First-principles data

## Mo2S3 (P21/m)
RPBE results
volume: 17 Å³/atom
measured: volume = 16.48 Å³/atom (diffraction)